PBEsol run on β-La, +2% biaxial strain parallel to (001), zero out-of-plane strain (remark: doubtful) finished: resistivity ρ at 300 K = 93 micro-ohm cm [expt.: unstrained La (fcc, Fm-3m): resistivity = 65 μΩ cm (273.15 K, ideal resistivity, impurity part subtracted)]
PBEsol run on delta-HfN, under uniaxial strain of +2% in the [001] direction finished: resistivity ρ at 300 K = 12 micro-ohm cm [expt.: unstrained HfN (Fm-3m): resistivity = 33 μΩ cm (295 K, handbook value)]